DFT results

Ag2Co2AlGaO6 (Pmm2), (001)-plane biaxial strain: +2.4% by PBE (remark: not the ground state) => net spin moment 0.52 Bohr magnetons per atom
HfMoN2 (P-3m1), +2.25% uniaxial strain along [1-100] by r2SCAN (remark: doubtful) => average Fermi velocity 3.395 10⁵ m/s
MgCdSn2P4 (I-4), +3% biaxial strain in (001), no Poisson relaxation by PBEsol => mh* (harmonic average over directions) 0.143 mₑ, strain energy 17.61 meV atom⁻¹, average in-plane normal stress (+ tensile, − compressive) 3.618 GPa
Ba2ZrTiO6 (P4/mmm), uniaxially strained by +2% along [110], zero transverse strain by PW91 => calculated band gap 1.68 eV; vs lab value: unstrained Ba2ZrTiO6 (alloy, Pm-3m): band gap = 3.3 eV (diffuse reflectance)